Simulation summary

Compound; Space group; System; measured; Functional; Result
Janus SnSSe; P3m1; 2D sheet, 3 layers; SnSSe (alloy, P-3m1): band gap = 1.59 eV (nanostructure, diffuse reflectance); HSE06@PBE; theoretical band gap 1.3 eV
cubic ScN; -; -; Debye temperature = 721 K; DFT (PBEsol); "longitudinal acoustic velocity (polycrystalline average) 9.882 km/s; v_t (polycrystal) 6.152 km/s; elastic Debye temperature θ_D 902.8 K"